compound	space group	system	experimental value	method	remark	electron affinity [eV]
Ga₂SbBi (112̄0)	R3m	6.7 Å film	-	r²SCAN	-	4.42
Cd₂Mn₃Te₅ (112̄0)	R3m	4.5 Å film	-	PBE	not the ground state	4.08
ordered Cd₀.₈Zn₀.₂Te (100)	Imm2	6.9 Å film	-	LDA	-	3.84
CsCl-type TlI	Pm-3m	(110) surface, 8.9 Å film	TlI (Cmcm): electron affinity 3 eV (p-type)	HSE06@PBE	-	3.61
CaCl₂	-	(001)-oriented film, about 10 Å thick, with Ba for the outermost Ca	-	HSE06@PBE	-	0.99
HfNiSi (110)	F4̄3m	8.1 Å film	-	PBE	-	3.89
BiSI (010)	Pnma	8.3 Å film	BiSI (Pnma): electron affinity 4.3 eV (film, nanostructure, UPS ionisation energy minus optical gap)	r²SCAN	-	3.79
2H-WS2	P63/mmc	sheet, 1 layer	WS2 (R3m): electron affinity 3.62 eV (film, 1 layer, inverse photoemission with UPS)	PW91	-	3.85
orthorhombic perovskite LaGaO₃ (100)	-	8.3 Å film	-	PBEsol	-	3.36
Ge2N2O	Cc	(010) surface, 8.1 Å film	-	PBEsol	-	4.79
beta-Si₃N₄ (0001)	-	4.4 Å film	Si3N4 (amorphous): electron affinity 2.1 eV	PBE	-	4.62
Ga4AlPAs4	Cm	(010) surface, 7.9 Å film	-	LDA	-	4.23
TiPdSi	F-43m	(110) surface, 4.1 Å film	-	HSE03	doubtful: the step to a band edge, which was taken from another method's bands, may not hold here	3.78
3C-SiC (110)	-	9.2 Å film, hydrogen-capped	-	PBE0@PBE	-	2.42
AlBN2	P3m1	(11-20) surface, 5.7 Å film	-	HSE06@PBE	-	2.39
InTe	P6̄m2	2D sheet, 1 layer	-	PBE+D3(BJ)	-	3.84